Calculated properties

Compound & Space group & Case & Method & Remark & Result & lab value \\
\hline
SnGe2O6 & P42/mnm & - & DFT-HSE06 & - & theoretical least direct gap 3.29 eV & - \\
Sb$_{2}$Te$_{3}$ & #62 & - & HSE06+D3 & - & formation energy -0.1 eV per atom & Sb2Te3 (R-3m): formation enthalpy -59.05 kJ/mol (powder, 298 K, EMF with glycerol electrolyte) \\
CrCsN$_{2}$ & #227 & - & r²SCAN, from the Fermi surface & - & mean plasma frequency 3.02 eV & - \\
Th$_{5}$AsS$_{4}$ & #71 & - & DFT-r2SCAN & - & shear modulus 42 GPa; Young's modulus 112 GPa & - \\
Mn2Fe21B6 & Fm-3m & - & DFT-r2SCAN & the magnetic order is undecided & net magnetic moment 1.5 μB per atom & - \\
Zr$_{3}$Zn$_{2}$O$_{8}$ & #186 & - & r²SCANh & - & formation energy -3.0 eV per atom & - \\
Sr$_{2}$Ge$_{3}$O$_{8}$ & #14 & - & r²SCAN0 & without LO-TO splitting & highest zone-center phonon frequency 952 cm⁻¹ & - \\
CdAlAsSe & R3m & carriers: electrons & PBEsol, with HSE06's band energies & - & electron mobility from full matrix elements, along the best axis 1400 cm²/(V s); electron mobility in the basal plane, where the crystal is tetragonal, trigonal or hexagonal 1200 cm²/(V s); electron mobility along c, where the crystal is tetragonal, trigonal or hexagonal 1400 cm²/(V s); weighted electron mobility, the mobility times the density-of-states mass to the power 3/2 58 cm²/(V s); momentum relaxation time of electrons 98 fs; size of the Seebeck coefficient with 10¹⁸ electrons per cm³, by that model 200 μV/K & - \\
Sn$_{2}$Ca$_{2}$AsP$_{3}$ & #5 & - & r²SCAN+rVV10 & - & density 3.75 g/cm³; energy above competing phases 147 meV/atom; cohesive energy 3.74 eV/atom & - \\
Li2Cu7Ga3 & I4/mmm & - & anisotropic Eliashberg theory in r²SCAN & - & superconducting temperature by anisotropic Eliashberg theory in r2SCAN 0.1 K & - \\
NiHf$_{4}$P & #124 & - & r²SCAN, from the Fermi surface & - & mean plasma frequency 2.95 eV & - \\
Sc$_{2}$GeTe$_{4}$ & #12 & - & DFT-HSE06 & - & theoretical band gap 1.4 eV & - \\
A-site-ordered perovskite Sn$_{4}$Cu$_{3}$SrO$_{12}$ & - & start: r²SCAN & DFT (r²SCAN) & - & band gap of the r2SCAN run from which G0W0 starts 1.69 eV & - \\
Ir$_{5}$Y$_{6}$ & #71 & (100) slab & r²SCAN+rVV10 & - & surface energy 1.7 J/m² & - \\
CaRh2Ge2 & I4/mmm & - & DFT-r2SCAN & - & phonon-limited resistivity at 300 K along the best direction in r2SCAN, with any correction for spin-orbit coupling 8.97 μΩ cm & - \\
Y$_{3}$Ge$_{4}$ & #63 & (001) slab & DFT-r2SCAN & perhaps lowered by a distortion & surface energy 0.9 J/m² & - \\
Cr$_{3}$Ta$_{2}$Si & #194 & (11$\bar{2}$0) slab, without spin polarization & DFT-r2SCAN & - & surface energy 3.3 J/m² & - \\
Cu9(PO4)8 & P-1 & - & r²SCAN+U & - & density 3.79 g/cm³; energy above competing phases 130 meV/atom & - \\
KMnF4 & P4/mmm & - & HSE06 with independent particles & - & Abbe number on HSE06's bands 23.9; electronic permittivity by independent particles on HSE06's bands 2.16; absorption coefficient at 193 nm on HSE06's bands 14.65 per μm & - \\
Cu$_{6}$La$_{2}$Ca & #191 & (10$\bar{1}$1) slab & DFT-r2SCAN & - & work function 2.9 eV & - \\
Fe$_{4}$Ge & #87 & - & phonons alone in PBEsol, with the spins held in order, at 300 K & - & phonon-limited mean free path of electrons at 300 K 8.6 nm; phonon-limited resistivity at 300 K 17.56 μΩ cm & - \\
Ti$_{2}$Na$_{2}$As$_{2}$O & #139 & - & DFT-r2SCAN & - & largest atomic moment 0.49 μB; magnetisation 0.00 T; lead of parallel spins over the best other order -20 meV per magnetic atom & - \\
Y6Al2O & Fm-3m & - & DFT-r2SCAN & - & volume 24 Å³ per atom & - \\
Sn$_{2}$LaCa & #38 & (110) slab & DFT-r2SCAN & - & work function 3.5 eV & - \\